## ullmannite-type IrSbSe (P213), (100) surface, ending in SbSe over 2 Ir, from the bulk band edges
r2SCAN results
ionization potential: 5.55 eV

## monoclinic ordered GeSe1.5S0.5(40-1) (Cm), Se termination above S, from the bulk band edges
r2SCAN+rVV10 results
ionization potential: 6.18 eV

## orthorhombic Ca2RuO4(001) (Pbca), O termination above Ca, from the bulk band edges
r2SCAN results
ionization potential: 2.65 eV

## monoclinic YAl3N4(010) (Cm), YAl3N4 termination above YAl3N4, from the bulk band edges
HSE06 results
ionization potential: 4.50 eV

## cubic SrSnO3(210), half a plane of SrO termination above SnO2, from the bulk band edges
HSE06 results
ionization potential: 5.79 eV
experiment: SrSnO3 (Pnma): ionisation energy = 8.024 eV (film, 11 nm, in situ UPS)

## alpha-FeF3(10-14), F termination above FeF, from the bulk band edges
r2SCAN+U results
ionization potential: 11.29 eV

## hexagonal ZnS(10-10) (P6_3mc), Zn5S5 termination above Zn6S6, from the bulk band edges
HSE06 results
ionization potential: 7.00 eV
experiment: ZnS (phase not stated): ionisation energy = 7.6 eV

## monoclinic LuWO4(11-1) (P2/c), O termination above 2 O, from the bulk band edges
HSE06 results
ionization potential: 4.88 eV

## monoclinic Ba2SiSe4(011) (P2_1/m), Ba termination above 2 Se, from the bulk band edges
HSE06 results
ionization potential: 5.02 eV

## monoclinic Sr3Al2Bi4(110) (C2/c), Bi termination above Al, from the bulk band edges
r2SCAN+rVV10 results
ionization potential: 3.38 eV

## alpha-CaSiN2(001), N termination above CaSi, N, N, CaSi, N, N and CaSi, from the bulk band edges
HSE06 results
ionization potential: 5.15 eV

## orthorhombic LaCrS3(001) (Pnma), S termination above La, from the bulk band edges
HSE06 results
ionization potential: 5.01 eV